First-principles data

Sc₂Ge₂Te₅ in P-3m1, Sb-for-Te substitution (Sb(Te)) (next to 3 Sc), 1 of 20 replaced by PET-OMat-S (machine-learned potential) (remark: doubtful: it includes the strain energy of another functional's geometry) => substitution energy 1.9 eV
TaNbRu₂ in P4/mmm by rVV10 => density of states within about 0.2 eV of the Fermi level 0.858 states/eV per atom, mean Fermi velocity 4.049 10⁵ m/s
Fe3Co in Pmma by PBEsol (remark: doubtful) => density of states within about 0.4 eV of the Fermi level 0.758 states/eV per atom
y-Y₂Si₂O₇, Zr-for-Y substitution (Zr(Y)), 1 of 8 replaced by r2SCAN => lattice constant a 5.023 Å, lattice constant b 8.064 Å, lattice constant c 7.321 Å, mean distance from the doped site to its 7 nearest neighbours 2.304 Å, change in volume per atom -0.670 %
Be2GaTi3 in P-3m1, (10-10) surface, 14.6 Å film by PBEsol => work function 3.6 eV
GaAlPSb in R3m, (11-20) surface, 8.3 Å film by PBE+D3 => electron affinity 4.1 eV
MnP-type IrSi in Pnma by PET-OMAD-S (machine-learned potential) => volume 14 Å³/atom; vs observed: volume = 13.99 Å³/atom (diffraction)
L10 CoPt in P4/mmm, (110) surface, 11.3 Å film by PET-OMat-S (machine-learned potential) => surface energy 2.2 J/m2
CeNiAs in P6₃/mmc by PBEsol (remark: doubtful) => density of states within about 0.4 eV of the Fermi level 1.690 states/eV per atom, spin polarisation near the Fermi level 53.54 %
full-Heusler Ni₂MnSn (110), 8.4 Å thick film by LDA => work function 4.7 eV
Rb₂WO₄ in P-1, neutral O vacancy (V(O)) (site 2 of 3), 28-atom supercell, referenced to the pure elements by r2SCAN (remark: doubtful: it includes the strain energy of another functional's geometry) => formation energy 5.2 eV
PdBiSb in P-1, (100) surface, 8.0 Å film by PBE => surface energy 0.6 J/m2